r2SCAN+SOC run on TiNb2AlC3 (R3m) (remark: doubtful: it includes the strain energy of another functional's geometry) finished: heat of formation = -0.44 eV/atom
r2SCAN meta-GGA run on HfO7Si2V (C2), at 4.5 GPa finished: magnetic moment = 0.27 Bohr magnetons per atom
DFT-LDA run on As2Ba4BrI (R-3m) finished: heat of formation = -1.83 eV/atom
r2SCAN meta-GGA run on HfPd2Zr3 (P4mm) finished: electronic density of states near the Fermi level (within about 0.4 eV) = 0.666 states/eV per atom
HSE06 hybrid DFT run on Pb4S2SeTe (C2/m) finished: calculated band gap = 0.92 eV
r2SCAN meta-GGA run on B2 InPd, (111) plane strained biaxially by +1% finished: electronic density of states near the Fermi level (within about 0.2 eV) = 0.316 states/eV per atom, mean Fermi velocity ⟨v_F⟩ = 11.04 10⁵ m/s, energy relative to the unstrained structure = 1.615 meV/atom, half-trace of the in-plane stress tensor (compression negative) = 1.860 GPa
GGA-PBEsol run on rock-salt ScSe (Fm-3m), -1% biaxial strain in the (001) plane finished: lowest q = 0 optical phonon frequency ν_opt (minus sign if imaginary) = 241.3 cm^-1
TASK run on As4Cd2GeSi (I-4) finished: reciprocal of the direction-averaged inverse hole effective mass = 0.164 m0
HSE12 run on Ge2SrZn2 (P-3m1), in the unit cell of SrSn2Ge2 finished: calculated band gap = 0.00 eV; vs measured: unstrained Ge2SrZn2 (I4/mmm): band gap = 0 eV (metallic, no gap)
r2SCAN+rVV10 run on Ge2LaMnPd (I-4m2), (110) plane strained biaxially by -1% finished: cell volume per atom = 19.1 Å^3/atom
GGA-PBEsol run on Mo6NiRu (Pm-3) finished: cell volume per atom = 14.6 Å^3/atom
PET-OMAD-S (machine-learned potential) run on Pb2Ge2PAs3 (C2) finished: cell volume per atom = 25.4 Å^3/atom
optB86b-vdW run on GaNbPd (P63/mmc) finished: heat of formation = -0.44 eV/atom
PET-OMat-S (machine-learned potential) run on AgCuLaSr (F-43m) finished: cell volume per atom = 27.0 Å^3/atom
PET-OMAD-S (machine-learned potential) run on BiCa2MgN (P4/mmm) finished: G_VRH = 50.76 GPa, modulus of elasticity (Hill average) = 120.1 GPa, elastic stiffness c11 = 126.9 GPa, elastic stiffness c12 = 15.60 GPa, elastic stiffness c13 = 41.14 GPa, elastic stiffness c33 = 120.7 GPa
rVV10 run on Ge2S2SeTe (Cm) finished: reciprocal of the direction-averaged inverse hole effective mass = 1.377 m0, maximum phonon frequency at Γ (simulation cell) = 373.9 cm^-1, E_mix (ref. Ge2S3Se and Ge2Te3Se, both Cm) = 19.87 meV/atom
GGA-PBEsol run on Cu2NiO4Si (P2/m), uniaxial [001] strain of -1.6% finished: lowest q = 0 optical phonon frequency ν_opt (minus sign if imaginary) = 83.07 cm^-1
rVV10 run on BrSeV (P21/m) finished: lowest q = 0 optical phonon frequency ν_opt (minus sign if imaginary) = 97.51 cm^-1
GGA-PBEsol run on Co5Ti4W (P4/mmm) finished: electronic density of states near the Fermi level (within about 0.2 eV) = 1.091 states/eV per atom, highest spin magnetic moment among all atomic sites = 0.387 μ_B
HSE06 hybrid DFT run on Li6S2Se (I4/mmm) finished: calculated E_g^dir = 4.402 eV
PBE0 run on wurtzite cadmium monoxide (remark: doubtful: it includes the strain energy of another functional's geometry) finished: E − E_ZB = -14.50 meV/atom
N12 run on Cd3HgS2Te2 (P3m1), uniaxial [0001] strain of +2% finished: lowest q = 0 optical phonon frequency ν_opt (minus sign if imaginary) = 20.68 cm^-1
GGA-PBEsol run on Mn2Nb3Pd (P4/mmm) finished: electronic density of states near the Fermi level (within about 0.4 eV) = 0.705 states/eV per atom
PET-OMat-S (machine-learned potential) run on NiPt3Ta6 (Amm2) finished: G_VRH = 68.13 GPa, modulus of elasticity (Hill average) = 184.7 GPa, maximum phonon frequency at Γ (simulation cell) = 179.1 cm^-1, E_mix (ref. Ta3Ni2 and Ta3Pt2, both I4/mmm) = 2.596 meV/atom, Poisson's ratio (Voigt–Reuss–Hill average) = 0.355, longitudinal sound speed in the polycrystalline material = 4.213 km/s
GGA-PBEsol run on Ir5Si (Cmmm) finished: B_0 = 348 GPa
r2SCAN meta-GGA run on KMg4Sr (F-43m) finished: theoretical density = 1.907 g/cm3, average nearest-neighbor distance = 3.435 Å, lattice parameter along the a axis = 9.205 Å, average nearest-neighbor distance at the 16-coordinate K site = 3.860 Å
HSEsol run on TiAl3-type Pt3V finished: cell volume per atom = 14.4 Å^3/atom; vs measured: volume = 14.58 Å³/atom (diffraction)
r2SCAN meta-GGA run on AlGa2N4Y (Pmm2), in the unit cell of ScGa2AlN4 finished: average nearest-neighbor distance = 1.922 Å, average nearest-neighbor distance at the 4-coordinate Y site = 2.177 Å
MACE-MPA-0 (machine-learned potential) run on Cu4Ge2Ti3 (P-62m) finished: cell volume per atom = 14.3 Å^3/atom
r2SCAN meta-GGA run on hafnium(IV) selenide (HfSe2) (Pbca) finished: lowest q = 0 optical phonon frequency ν_opt (minus sign if imaginary) = 46.39 cm^-1
BEEF-vdW run on H2RbSn (C2) finished: heat of formation = -0.10 eV/atom
r2SCAN meta-GGA run on N6Pb3W2 (I4/mmm), in the unit cell of Ca3W2N6 finished: electronic density of states near the Fermi level (within about 0.4 eV) = 0.112 states/eV per atom